Calculated properties

In experiments on La5Si4 (P41212), the volume is 27.78 Å³/atom (diffraction). PBEsol predicts that La₅Si₄ (P4₁2₁2, No. 92) has an atomic volume of 27 Å³/atom. As measured, As2Se3 (amorphous) has an optical gap of 1.8 eV (bulk glass). HSE06 gives As2Se3 (C2/m) a computed E_gap of 1.1 eV. PBEsol predicts that YScSiS (Cmcm, No. 63) has a K_0 of 105 GPa. r2SCAN predicts that CaLaN₃ (P4/nmm, No. 129) has a total magnetic moment per atom of 0.0 μB/atom. r2SCAN predicts that a (100) slab of purple plague (AuAl₂) has an E_vac − E_F of 4.5 eV. r2SCAN predicts that HfTaN₃ (Pnma, No. 62) has a K_0 of 292 GPa. r2SCAN predicts that KSr₂GdSn₁₂O₁₆ (P3, No. 143) has an atomic volume of 19 Å³/atom. HSEsol gives Cs₂₄Sn₇As₂Te₂₃ (P1, No. 1) a ΔE_f of -0.9 eV per atom. r2SCAN predicts that NiZnAs (P-43m) has a ΔE_f of -0.2 eV per atom. a fit to the RPA's screening (on r2SCAN's bands) gives ordered Ba₀.₅Sr₀.₅Mg₂N₂ (P3̄m1, No. 164) an inverse screening length of 1.29 Å⁻¹. r2SCAN predicts that Li2SrGeO4 (I-42m) has a ΔE_f of -2.4 eV per atom. r2SCAN+rVV10 predicts that LiTaIrGa (F4̄3m, No. 216) has a total magnetic moment per atom of 0.0 μB/atom. RPBE gives Tb₂Br₃ (C2/m, No. 12) (compare: elements) (remark: 4f levels left out) a RPBE band gap of 0.76 eV. RPBE gives the LiThCu₄(111) surface (F4̄3m, No. 216) (remark: on the Cu side of (111), C next to Th, H to Cu and Th) a RPBE energy barrier for dissociative chemisorption of CH₄(g) of 0.88 eV, a RPBE energy of the CH₄ dissociation transition state relative to the gas-phase molecule and clean surface of 0.88 eV and an E_ads(dissociated CH₄, adjacent fragments, RPBE) of 0.30 eV. r2SCAN gives KLaNi₄Si₄ (P4/mmm, No. 123) a total magnetic moment per atom of 0.0 μB/atom. As measured, ZnSiP2 (I-42d) has a band gap of 2.07 eV (chalcopyrite). HSE06 predicts that chalcopyrite-type ZnSiP₂ has a computed E_gap of 2.0 eV. r2SCAN gives Fe₃Co₂Si₃ (P6₃/mcm, No. 193) a largest site-resolved magnetic moment of 2.25 μ_B, a magnetic polarization J of 0.96 T, a Fermi-level spin polarization magnitude of 38 % and an E(lowest non-FM order) − E(FM) of 33 meV per magnetic atom. r2SCAN predicts that Ca₃Hf₇C₇O₃ (P4/mmm, No. 123) has a total magnetic moment per atom of 0.0 μB/atom. r2SCAN predicts that the (113) surface of CaNi2O4 (Fddd) (remark: may be polar) has a specific surface energy of 0.9 J m-2. HSE06 predicts that Mg₂RhAgSb₂ (I4̄2d, No. 122) has a computed E_gap of 0.0 eV. HSE06 gives InGa₂Hf₃Se₉ (P3̄1m, No. 162) a computed E_gap of 1.0 eV. r2SCAN+U+rVV10 gives Mn₂O₂(SeO₃) (P1̄, No. 2) a largest site-resolved magnetic moment of 3.28 μ_B, a magnetic polarization J of 0.00 T and an E(lowest non-FM order) − E(FM) of -13 meV per magnetic atom. r2SCAN predicts that ordered In₀.₂Al₀.₈As (P2₁, No. 4) has an atomic volume of 24 Å³/atom. r2SCAN predicts that TaW₄GeB₂ (I4/mcm, No. 140) has a K_0 of 293 GPa.